{"compound": "GeClI", "space_group": "Pnma, no. 62", "system": "in the SnClI lattice", "method": "rev-vdW-DF2", "remark": "doubtful", "orientationally averaged effective hole mass (harmonic average) [m0]": 0.779}
{"compound": "MnSn6", "space_group": "Cmcm, no. 63", "method": "DFT (r2SCAN)", "cell parameter a [Å]": 9.010, "cell length b [Å]": 6.765, "unit cell dimension c [Å]": 11.72, "density [g/cm3]": 7.136, "mean nearest-neighbour distance [Å]": 2.913, "minimum first-shell coordination distance d_min of Mn [Å]": 2.827}
{"compound": "ordered K0.5Rb0.5LaO2", "space_group": "P-6m2, no. 187", "method": "DSH", "calculated band gap [eV]": 6.53}
{"compound": "zinc metavanadate (ZnV2O6)", "space_group": "Amm2, no. 38", "experiment": "ZnV2O6 (C2/m): smallest direct gap 2.6 eV (powder, diffuse reflectance)", "method": "B3PW91", "calculated minimum direct band gap [eV]": 3.629}
{"compound": "Ba6MgLi", "space_group": "I4/mmm, no. 139", "method": "DFT (r2SCAN)", "mean density of states in a window of roughly ±0.2 eV centred on EF [states/eV per atom]": 1.350, "arithmetic mean of the Voigt and Reuss shear moduli [GPa]": 6.71, "VRH Young's modulus [GPa]": 16.37, "C11 [GPa]": 17.17, "C12 [GPa]": 5.23, "C13 [GPa]": 6.64}
{"compound": "thortveitite-type scandium disilicate", "method": "DFT (PBEsol)", "ΔHf [eV/atom]": -3.27}
{"compound": "L12 TiCo3", "space_group": "Pm-3m, no. 221", "system": "uniaxially strained by +2.4% along [111]", "method": "DFT (r2SCAN)", "remark": "doubtful", "mean density of states in a window of roughly ±0.2 eV centred on EF [states/eV per atom]": 0.821, "average electron speed at the Fermi level [10⁵ m/s]": 2.789, "DOS spin polarization near EF [%]": -92.79, "highest spin magnetic moment among all atomic sites [μB]": 1.304, "E_strain [meV atom⁻¹]": 6.819, "applied uniaxial stress (σ > 0 for tension) [GPa]": 7.769}
{"compound": "half-Heusler TiNiGe", "space_group": "F-43m, no. 216", "system": "+2.4% axial strain along [111] at fixed cross-section", "method": "DFT (PBEsol)", "electron band mass [m0]": 0.90}
{"compound": "TiVS2Se2", "space_group": "P-3m1", "method": "r²SCAN+rVV10", "compression modulus [GPa]": 40}
{"compound": "Ac2Y4O8IBr", "space_group": "I4/mmm", "system": "on the lattice of Ac2La4O8IBr", "method": "DFT (r2SCAN)", "electron band mass [m0]": 0.41}
{"compound": "CoPtNi4", "space_group": "Pm, no. 6", "method": "RPA@PBEsol", "remark": "doubtful: it includes the strain energy of another functional's geometry", "ΔHf [eV/atom]": -0.04}
{"compound": "LiPd2Zn", "space_group": "Fm-3m, no. 225", "method": "HSEsol", "cell volume per atom [Å³ per atom]": 13.1}
{"compound": "Sc4GaC2Sb", "space_group": "P-6m2, no. 187", "method": "BEEF-vdW", "cell volume per atom [Å³ per atom]": 17.8}
{"compound": "ScPb2TaO6", "space_group": "I4/m, no. 87", "system": "pressurized to 6 GPa", "method": "DFT (LDA)", "remark": "doubtful: it includes the strain energy of another functional's geometry", "ΔH relative to Fm-3m [meV atom⁻¹]": -20.25}
{"compound": "beta-CuCNS", "space_group": "P6_3mc, no. 186", "experiment": "CuCNS (Pbca): volume 16.53 Å³/atom (diffraction)", "method": "DFT (PBEsol)", "cell volume per atom [Å³ per atom]": 16.6}
{"compound": "FePd3Ag", "space_group": "Cmcm, no. 63", "method": "DFT (r2SCAN)", "magnetic moment per atom [μ_B/atom]": 0.83}
{"compound": "BaSrMg5Ag5", "space_group": "Pmmm", "method": "DFT (PBEsol)", "cell volume per atom [Å³ per atom]": 23.3}
{"compound": "CdCoO2", "space_group": "P4/nmm", "method": "hybrid DFT (HSE06)", "remark": "not the ground state", "magnetic moment per atom [μ_B/atom]": 0.75}
{"compound": "InSiO3", "space_group": "P-31m, no. 162", "system": "in the InGeO3 lattice", "method": "LAK", "orientationally averaged effective hole mass (harmonic average) [m0]": 1.125}
{"compound": "ZrAgSi2", "space_group": "P4/nmm, no. 129", "method": "DFT (r2SCAN)", "mean density of states in a window of roughly ±0.2 eV centred on EF [states/eV per atom]": 0.415, "arithmetic mean of the Voigt and Reuss shear moduli [GPa]": 76.41, "VRH Young's modulus [GPa]": 190.4, "C11 [GPa]": 222.1, "C12 [GPa]": 106.5, "C13 [GPa]": 78.55}
{"compound": "MnFe2PtNi4", "space_group": "P4/mmm, no. 123", "method": "PBEsol+SOC", "magnetic moment per atom [μ_B/atom]": 1.35}
{"compound": "Si5C3Ge2", "space_group": "P3m1, no. 156", "method": "WC", "mean density of states in a window of roughly ±0.2 eV centred on EF [states/eV per atom]": 0.183}
{"compound": "ordered Ga0.875Al0.125Se0.625S0.375", "space_group": "P3m1, no. 156", "system": "(0001) biaxial strain, ε = +2.25%", "method": "r²SCAN+D4", "calculated minimum direct band gap [eV]": 1.260}
{"compound": "VPt3S3Se5", "space_group": "P3m1, no. 156", "method": "optB86b-vdW", "mean density of states in a window of roughly ±0.4 eV centred on EF [states/eV per atom]": 0.387, "DOS spin polarization near EF [%]": 48.79, "highest spin magnetic moment among all atomic sites [μB]": 1.369}